Computed values

Within PBEsol, NiCuSe2S2 (P2/m) is found to have a lattice constant a of 4.794 Å, a lattice constant b of 3.639 Å, a lattice constant c of 5.739 Å, a density of 5.710 g/cm³, a mean distance to the nearest neighbour of 2.282 Å and a β of the conventional cell of 90.51 °. Within PBEsol, ordered Mg0.125Hg0.375Zn0.5S (Pm) (ε_[100] = +0.75%, uniaxial) is found to have a volume of 21.9 Å³/atom. intermetallic AuInSn2 (P-3m1) was studied in PET-MAD-S 1.6 (machine-learned potential), where its bulk modulus equals 45 GPa. ordered LuIn1.5Al1.5 (Pmm2) was studied in PBE, where its volume equals 21.3 Å³/atom. tetragonal La2CoO4 (I4/mmm) was studied in MACE-MPA-0 (machine-learned potential), where its elastic constant C44 equals 56.72 GPa, its Poisson's ratio (Hill average) equals 0.315, its longitudinal speed of sound in a polycrystal equals 5.470 km/s, its transverse speed of sound in a polycrystal equals 2.841 km/s and its elastic Debye temperature equals 395.0 K. ZnCuRh4O8 (F-43m) (-2.4% biaxial strain in the (111) plane) was studied in PBE, where its volume equals 11.2 Å³/atom. PtS (P42/mmc) (+1.5% biaxial strain in the (001) plane, other dimensions held) was studied in GW (G0W0 from PBE), where its computed band gap equals 1.26 eV. In experiments on unstrained PtS (P42/mmc), the band gap is 1.4 eV (powder, diffuse reflectance). the lithium zinc oxide LiZn2O3 (C2/c) was studied in PBE (remark: doubtful: it includes the strain energy of another functional's geometry), where its formation energy equals -1.30 eV/atom.